Computed values

When Mo4Se3Te5 (Pm) (-3% biaxial strain in the (001) plane, other dimensions held) is calculated with GLLB-SC, the direction-averaged hole mass mh (harmonic mean) is 0.683 mₑ.

We ran LDA+U on Li2O6SbTa (R-3) and found that its direction-averaged hole mass mh (harmonic mean) is 1.944 mₑ.

We ran LDA on 3R-MoS2 (uniaxial [11-20] strain of +1.6%) and found that its direction-averaged hole mass mh (harmonic mean) is 0.606 mₑ, its total energy per atom referenced to zero strain is 2.973 meV atom⁻¹ and its longitudinal stress in uniaxial tension (+) or compression (−) is 3.472 GPa. Measurements on unstrained MoS2 (2H, P63/mmc) find a hole mass of 0.8 m_e (in the basal plane, 20 K, ARPES).

When ordered Sc0.4In0.2Al0.2Ga0.2N (Cm) (+3% biaxial strain parallel to (001), zero out-of-plane strain) is calculated with PBE, the direction-averaged hole mass mh (harmonic mean) is 0.688 mₑ and the average in-plane normal stress (+ tensile, − compressive) is 11.91 GPa.

When ordered MoTe0.75S1.25 (Cm) (-1% (100) biaxial strain) is calculated with PBE+D3(BJ), the direction-averaged hole mass mh (harmonic mean) is 2.540 mₑ, the total energy per atom referenced to zero strain is 2.952 meV atom⁻¹ and the average in-plane normal stress (+ tensile, − compressive) is -2.253 GPa.

We ran TPSS on zinc-blende CdS (F-43m) (+3% biaxial strain parallel to (111), zero out-of-plane strain) and found that its direction-averaged hole mass mh (harmonic mean) is 0.339 mₑ, its total energy per atom referenced to zero strain is 17.10 meV atom⁻¹ and its average in-plane normal stress (+ tensile, − compressive) is 3.285 GPa. As measured, unstrained CdS (P63mc) has a hole mass of 0.8 m_e (density-of-states).

We ran r²SCAN on Mg2PbSSe2 (P-3m1) and found that its direction-averaged hole mass mh (harmonic mean) is 0.388 mₑ.

When ScGaO3 (R32) (at 16 GPa) is calculated with GLLB-SC (remark: doubtful), the direction-averaged hole mass mh (harmonic mean) is 1.512 mₑ.

When Al2As3Ga (I-4m2) (uniaxial [001] strain of +2%) is calculated with TASK, the direction-averaged hole mass mh (harmonic mean) is 0.249 mₑ.

When InGaAl2N4 (P-4m2) is calculated with AM05 (remark: doubtful), the direction-averaged hole mass mh (harmonic mean) is 0.474 mₑ.

When ordered YGaAl0.5In0.5N3 (P1) is calculated with r²SCAN, the direction-averaged hole mass mh (harmonic mean) is 1.511 mₑ.

When Ba2NF (P-3m1) is calculated with PBE, the direction-averaged hole mass mh (harmonic mean) is 2.301 mₑ.